We ran r2SCAN meta-GGA on IrSbS in P21/c (no spin) and found that its bulk modulus B$_0$ is 148 GPa.
When W$_3$ReB$_4$ in Pmm2, no. 25 is calculated with r2SCAN meta-GGA, the G-modulus is 173.8 GPa and the modulus of elasticity in tension is 449 GPa.
When PbBiO2I (tetragonal Sillen X, I4/mmm) is measured, the bulk modulus is 43 GPa (powder, 300 K, high-pressure synchrotron XRD). We ran r²SCAN+rVV10 on lead bismuth oxyiodide in P4/mmm, no. 123 and found that its bulk modulus B$_0$ is 53 GPa.
Measurements on RuP2 (Pnnm) find a density of 6.256 g/cm³ (loellingite, 298 K). When marcasite-type ruthenium diphosphide in Pnnm, no. 58 is calculated with r²SCAN+rVV10, the density is 6.23 g/cm³, the energy relative to competing phases is -78 meV atom⁻¹ and the cohesive energy (E$_{coh}$) is 5.30 eV per atom.
We ran HSE06 hybrid DFT on Bi(SO$_4$)F in C222$_1$, no. 20 and found that its V/N is 15 Å³ per atom.
When ZrCuAl in Imma, no. 74 is calculated with r2SCAN meta-GGA, the V/N is 16 Å³ per atom.
When chalcopyrite BeSnAs$_2$ is calculated with HSE06 hybrid DFT, the magnetic moment per atom is 0.0 Bohr magnetons per atom.
When BaRu2Sn2 in Fddd is calculated with r2SCAN meta-GGA, the bulk modulus B$_0$ is 76 GPa.